Computed values

formula	symmetry	case	functional	remark	calculated band gap [eV]	experiment
Bi3SbSeTe5	Cm	(010)-oriented surface, 8.6 Å thick	PBE+D3	-	0.84	-
B3PN2	-	freestanding sheet	HSE06@PBE	-	2.96	-
Hf2ZrSe6	C2/m	freestanding sheet, 1 layer thick	PBE+D3(BJ)	-	0.44	-
WSeTe	R3m	-	MS2	-	0.95	-
GaAlS3	C2/m	(100)-oriented surface, 15.1 Å thick	HSE06@PBE	-	2.58	-
Ti2HgSn	Pmmm	(110)-oriented surface, 7.3 Å thick	revPBE	-	0.00	-
monoclinic ZrO2	-	-	HSE06@PBE	-	5.58	band gap = 5.83 eV (monoclinic, direct)
Mo2S3Se	C2/m	freestanding sheet, 2-layer slab	rev-vdW-DF2	-	1.20	Mo2S3Se (alloy, P63/mmc): optical gap = 1.79 eV (1 layer, photoluminescence)
W2SSe3	P2/m	freestanding sheet, 2-layer slab	HSE06@PBE	-	1.81	-
Pb2TeS	R-3m	-	LDA	-	0.52	-
marcasite FeTe2	Pnnm	(010) surface, 9.4 Å film	r2SCAN	doubtful	0.00	bulk FeTe2 (marcasite, Pnnm): band gap = 0.92 eV (polycrystal, thermal gap, from data above 600 K)
YScIn2N4	Pmm2	-	GW (G0W0@PBE)	-	2.22	-
Li4Zn4AsP3	P-43m	-	HSE06@PBE	-	1.70	-
L10 FePt	-	(101)-oriented surface, 6.5 Å thick	PBE	-	0.00	-
TiSn3Si4S16	I-4m2	-	PBE+D3(BJ)	-	0.51	-
LaYO3	C2/m	-	r2SCAN	-	4.28	-
CoAl	P63/mmc	(10-10)-oriented surface, 9.3 Å thick	PBEsol	-	0.00	bulk CoAl (Pm-3m): band gap = 0 eV (metallic, no gap)
HfSn2	P6222	-	r2SCAN	-	0.00	-
CsCdBr3	P63/mmc	-	HSE06@PBE	-	3.96	optical gap = 4.1 eV (experimental value quoted from earlier work)
HfO2	P42/nmc	(100) surface, 8.8 Å film	HSE06@PBE	-	4.86	bulk HfO2 (phase not stated): band gap = 6.0 eV
CdSnAs2	R-3m	(11-20)-oriented surface, 4.0 Å thick	LDA	-	1.17	bulk CdSnAs2 (chalcopyrite, I-42d): band gap = 0.26 eV (298 K)
GeSiO4	P21/c	(001)-oriented surface, 4.7 Å thick	PBE0@PBE	-	7.03	-
BiSb3Se2Te4	Pm	-	LDA	-	0.16	-
K4ZnPAs	Cm	-	HSE06@PBE	-	1.52	-
Cu3Se2	P-421m	(100) surface, 6.4 Å film	r2SCAN	-	0.00	-
CdI2-type MgBr2	P-3m1	sheet, 1 layer	HSE06@PBE	-	6.03	bulk MgBr2 (P-3m1): band gap = 8.2 eV
Al5GaPN5	Cm	-	r2SCAN	-	2.12	-
Ge2Bi2Te5	Cm	-	PBEsol	doubtful	0.26	-
Pb3S2Se	P-3m1	(11-20) surface, 8.4 Å film	LAK	-	1.66	-
CsNaF2	R-3m	(11-20)-oriented surface, 7.6 Å thick	PBEsol	doubtful: the pseudopotential, basis or grid may have caused an error	5.14	-
SnBiSbTe4	R3m	freestanding sheet, 1 layer thick	HSE03	-	0.83	-
YScInN3	P3m1	(11-20)-oriented surface, 5.0 Å thick	revPBE	-	0.48	-